| compound | symmetry | case | method | remark | result | experiment |
|---|---|---|---|---|---|---|
| La<sub>2</sub>ScS<sub>3</sub> (lanthanum scandium sulfide) | No. 71 | - | GGA-PBEsol | - | mean atomic volume 22 Å³/atom | - |
| wurtzite AlN | P63mc | neutral N vacancy, 48-atom cell, N-rich | r2SCAN meta-GGA | - | ΔE<sub>f</sub> 6.6 eV | - |
| face-centered cubic Pt | - | (001) surface, 4.0 Å film | GGA-PBEsol | - | density of electronic states g(E) within roughly 0.2 eV on either side of the Fermi level 1.945 states/eV per atom | - |
| BrClCs<sub>2</sub> | No. 166 | substitutional S on the Br site, 1 in 7 | PBE0 | doubtful | calculated largest energy gap near the Fermi level 2.751 eV | - |
| KCl | - | (110) film, about 9 Å thick | HSE06@PBE | - | calculated band gap 5.7 eV | - |
| Pt<sub>2</sub>Ag<sub>2</sub>MgPb intermetallic | No. 44 | - | GGA-PBE | - | calculated band gap 0.0 eV | - |
| C<sub>2</sub>SiW | No. 186 | neutral C vacancy (3-fold site), 32-atom cell, from the pure elements | GGA-PBEsol | doubtful: it includes the strain energy of another functional's geometry | ΔE<sub>f</sub> 1.8 eV | - |
| Ta<sub>2</sub>VC<sub>3</sub> (tantalum vanadium carbide) | No. 71 | - | GGA-PBE | - | density of electronic states g(E) within roughly 0.2 eV on either side of the Fermi level 0.422 states/eV per atom | - |
| ZrTiN | Pmn21 | neutral Zr vacancy, 24-atom cell | DFT-LDA | - | density of electronic states g(E) within roughly 0.4 eV on either side of the Fermi level 0.670 states/eV per atom | - |
| TaWSi4 | C2/m | (100) surface, 8.0 Å film | GGA-PBE | doubtful: it includes the strain energy of another functional's geometry | specific surface energy 2.2 J/m² | - |
| cubic SrTiO3 | Pm-3m | - | HSE06 hybrid DFT | - | calculated band gap 3.2 eV | band gap = 3.2 eV (bulk) |
| 3C-CSi | - | - | PET-OMAD-S (machine-learned potential) | - | modulus of rigidity (Hill average) 172.9 GPa; VRH Young's modulus 408.1 GPa; elastic stiffness c11 369.9 GPa; elastic stiffness c12 134.2 GPa; elastic stiffness c44 223.6 GPa; Poisson's ratio ν<sub>H</sub> in the Hill approximation 0.180 | shear modulus = 168.3 GPa (β, cubic), Young's modulus = 470 GPa (sphalerite), C11 = 390 GPa (cubic), C12 = 142 GPa (zinc blende (3C, beta), quoted earlier experiment), C44 = 236 GPa, Poisson's ratio = 0.21 (β, ceramic) |
| Pb3C2Ge | P3m1 | (11-20) surface, 8.0 Å film | GGA-PBEsol | doubtful: it includes the strain energy of another functional's geometry | specific surface energy 0.6 J/m² | - |
| RbCdBr3 | Pm-3m | - | PET-OMat-S (machine-learned potential) | - | bulk elastic modulus 25 GPa | - |
| CsCl-type HgLi | - | neutral Hg vacancy, 32-atom cell | r2SCAN meta-GGA | - | density of electronic states g(E) within roughly 0.4 eV on either side of the Fermi level 0.307 states/eV per atom | - |
| Al<sub>2</sub>CS | No. 160 | (11-20) surface, 6.9 Å film | r2SCAN meta-GGA | - | calculated lowest direct band-gap energy E<sub>dir</sub> 1.490 eV | - |
| CaMgF<sub>4</sub> (calcium magnesium fluoride) | No. 65 | (010) surface, 3.6 Å film | LAK | doubtful: it includes the strain energy of another functional's geometry | specific surface energy 0.9 J/m² | - |
| CoAg intermetallic | No. 187 | (11-20) surface, 4.0 Å film | GGA-PBEsol | - | specific surface energy 1.5 J/m² | - |
| χ-Co<sub>3</sub>W | - | (0001) surface, 6.1 Å film | GGA-PBE | - | electron work function 4.8 eV | - |
| B3 AlAs | - | substitutional Cd on the Al site, 1 in 27 | AM05 | doubtful: it includes the strain energy of another functional's geometry | ΔE<sub>sub</sub> 1.6 eV | - |
| Ta2W2S7Se | P3m1 | neutral Se-on-S antisite (site 7 of 7), 36-atom cell | optB88-vdW | - | density of electronic states g(E) within roughly 0.4 eV on either side of the Fermi level 0.328 states/eV per atom | - |
| BiGeS<sub>4</sub>Sb | No. 160 | neutral Ge on the Bi site, 28-atom cell | rVV10 | - | calculated largest energy gap near the Fermi level 0.351 eV; calculated energy gap between occupied and unoccupied states 0.000 eV | - |
| tetragonal SiS2 | I-42d | - | r2SCAN meta-GGA | - | calculated band gap 3.5 eV | - |
| LaYScAlO6 | I-4 | - | GGA-PBEsol | - | calculated band gap 3.5 eV | - |